First-principles data

With PET-OMAD-S (machine-learned potential), we obtain for Sc2PBi (P6_3/mmc) ((11-20) in-plane biaxial strain of +1.5%) a frequency of the lowest Γ-point optical mode (negative values denote imaginary frequencies) of 49.56 cm⁻¹.

Calculations on Cs4OBrI (I4mm) with SevenNet-0 (machine-learned potential) yield an E_f of -1.46 eV/atom.

Calculations on KNa2TlBr3Cl (Pm) with HSE06 yield an atomic volume of 31.0 Å^3/atom.

Calculations on 6H-SiC with PET-OMat-S (machine-learned potential) yield an atomic volume of 10.5 Å^3/atom. In the lab, it shows a volume of 10.36 Å³/atom (6-layer polytype, diffraction).

Calculations on Ba2Cu2MnO2Se2 (I4/mmm) with LDA yield a net magnetization of 0.48 μB/atom.

With OFR2, we obtain for intermetallic Zr6NiIn2 (P-62m) a near-Fermi-level density of states (DOS, window half-width ≈ 0.4 eV) of 1.138 states/eV per atom.

Calculations on TiMoSi3C5 (P3m1) ((0001) in-plane biaxial strain of +2%) with PBEsol+DMFT yield a calculated band gap of 0.00 eV.

Calculations on TeAsBr (P3m1) with BEEF-vdW yield an incompressibility of 13 GPa.

Calculations on intermetallic NiCuAl (Imm2) with PBEsol yield a frequency of the lowest Γ-point optical mode (negative values denote imaginary frequencies) of 180.2 cm⁻¹, a λ_ep of 0.285 and an electronic mean free path at T = 300 K of 11.46 nm.

Calculations on InSb3Se3Te3 (Pm) with rVV10 yield a frequency of the lowest Γ-point optical mode (negative values denote imaginary frequencies) of 37.40 cm⁻¹.

With r2SCAN, we obtain for Pb5SnS4Se2 (P-3m1) (+2.4% biaxial strain in the (11-20) plane) a strain energy of 9.593 meV/atom and a ⟨σ_∥⟩ (tension positive) of 2.273 GPa.

Calculations on the magnesium cadmium zinc oxide Mg2CdZnO4 (Cm) with PBEsol yield an atomic volume of 12.8 Å^3/atom.

Calculations on intermetallic Hf4Nb4ZnIn (Cmmm) with r2SCAN yield an E_f of -0.12 eV/atom.

With r2SCAN, we obtain for intermetallic CuAuSn (P4_2/mmc) a length of lattice vector a of 4.192 Å, a mass density of 10.96 g/cc, an average nearest-neighbor distance ⟨d_NN⟩ of 2.658 Å and a mean bond length at the Au site for 4-fold coordination of 2.658 Å.

Calculations on Ti3MoAl2 (P-3m1) with HSE06 yield a frequency of the lowest Γ-point optical mode (negative values denote imaginary frequencies) of 151.1 cm⁻¹.

Calculations on Cs2CdSeS (Ima2) with HSE06 yield an atomic volume of 37.4 Å^3/atom.